HISS run on Ti4PdAu (Cmmm) finished: density of states within about 0.2 eV of the Fermi level = 0.385 states/eV per atom
SCAN0 run on ordered NaBr0.5Cl0.5 (P4/nmm), 4 + 4 superlattice finished: calculated band gap = 6.8 eV
DFT-r2SCAN run on VRu3 (P63/mmc) finished: lowest optical phonon at the zone centre (negative if imaginary) = -90.09 cm⁻¹
DFT-PBEsol run on Sc3CoNiZn (I4/mmm) finished: longitudinal speed of sound in a polycrystal = 5.498 km/s, transverse speed of sound in a polycrystal = 2.859 km/s, elastic Debye temperature = 378.9 K
BEEF-vdW run on ordered CsSr0.5Ca0.5H3 (Fm-3m) finished: lowest optical phonon at the zone centre (negative if imaginary) = 54.70 cm⁻¹
EAM (force field) run on Ti5Al2 (C2/m), at 3 GPa (remark: doubtful: it relaxed to a cell whose proportions differ from the given one's by over 8%) finished: lowest optical phonon at the zone centre (negative if imaginary) = 151.5 cm⁻¹
BEEF-vdW run on MoZnB4 (Immm) finished: volume = 9 Å³/atom
DFT-r2SCAN run on ZrAuAl (Cmcm) finished: lattice constant a = 4.433 Å, lattice constant b = 7.670 Å, lattice constant c = 6.497 Å, density = 9.476 g/cm³, mean distance to the nearest neighbour = 2.715 Å, mean distance from Zr to its 14 nearest neighbours = 3.061 Å
DFT-PBEsol run on D022 Pd3In (remark: without LO-TO splitting) finished: highest zone-center phonon = 207 cm-1
DFT-PBEsol run on BaSrZn4O6 (C2/m) finished: formation energy = -1.9 eV/atom
DFT (LDA) run on W2Se3Te (P3m1) finished: volume = 21 Å³/atom
DFT-PBEsol run on Zr3NbC2N2 (P-6m2) finished: volume = 12 Å³/atom
rev-vdW-DF2 run on ZrAgIn2 (P4/mmm) (remark: without LO-TO splitting) finished: highest zone-center phonon = 191 cm-1
DFT-r2SCAN run on InGaSTe2 (Cc), -0.5% biaxial strain in the (001) plane (remark: without LO-TO splitting) finished: highest zone-center phonon = 370 cm-1
DFT-PBEsol run on Zr2NiAg (Fm-3m) finished: bulk modulus = 136 GPa
DFT (LDA) run on strontium scandate (Ama2) (remark: doubtful: it includes the strain energy of another functional's geometry) finished: formation energy = -3.5 eV/atom
DFT-r2SCAN run on CdPb3S4 (Pm-3m) finished: density of states within about 0.4 eV of the Fermi level = 0.087 states/eV per atom, highest zone-centre vibration of the computed cell = 136.9 cm⁻¹
WC run on 3C-SiC (F-43m), +1.5% biaxial strain in the (111) plane finished: volume = 11 Å³/atom [experiment: unstrained SiC (F-43m): volume 10.35 Å³/atom (diffraction)]
DFT-PBEsol run on ordered BaSr0.5Ca0.5BiBr (R3m) finished: bulk modulus = 28 GPa
DFT-HSE06 run on Ti3ZnCo2 (P4/mmm) finished: calculated band gap = 0.0 eV
DFT (LDA) run on Sc4Ru3In (P4/mmm) finished: density of states within about 0.2 eV of the Fermi level = 0.551 states/eV per atom
DFT (LDA) run on magnesium metagermanate (P21/m), +3.6% biaxial strain in the (001) plane finished: volume = 12 Å³/atom [experiment: unstrained MgGeO3 (C2/c): volume 10.88 Å³/atom (293 K, diffraction)]
DFT-PBEsol run on rhombohedral perovskite LaCuO3, -1.5% biaxial strain in the (10-10) plane (remark: without LO-TO splitting) finished: highest zone-center phonon = 612 cm-1
HISS run on HfAlC2 (P4/mmm), +2.4% uniaxial strain along [001] (remark: without LO-TO splitting) finished: highest zone-center phonon = 628 cm-1
DFT-r2SCAN run on Zr2Ag (Immm) finished: calculated band gap = 0.0 eV
PET-OMat-S (machine-learned potential) run on MnFe3Ni2Ge2 (Fmmm) finished: formation energy = -0.1 eV/atom
DFT-PBEsol run on tetragonal yttrium dicarbide, +2% biaxial strain in the (001) plane finished: volume = 14 Å³/atom [experiment: unstrained YC2 (I4/mmm): volume 13.95 Å³/atom (diffraction)]
DFT-HSE06 run on YCu2Si2 (I4/mmm) finished: calculated band gap = 0.0 eV
AFQMC run on rock-salt strontium monoxide finished: volume = 17 Å³/atom [experiment: volume 17.01 Å³/atom (diffraction)]
DFT-PBEsol run on ZrWIr6 (P4/mmm) finished: lowest optical phonon at the zone centre (negative if imaginary) = 111.5 cm⁻¹, resistivity from phonons at 300 K (in the basal plane) = 9.084 μΩ cm, resistivity from phonons at 300 K (along c) = 8.878 μΩ cm, electron-phonon coupling constant λ = 0.229, electrons' mean free path at 300 K = 16.68 nm
SOGGA run on VZr2 (P6/mmm) finished: formation energy = 0.3 eV/atom
PET-OMAD-S (machine-learned potential) run on Mg2Sc6O (Fm-3m) finished: shear modulus (Hill average) = 35.20 GPa, Young's modulus (Hill average) = 88.78 GPa, elastic constant C11 = 88.30 GPa, elastic constant C12 = 48.78 GPa, elastic constant C44 = 51.79 GPa, Poisson's ratio (Hill average) = 0.261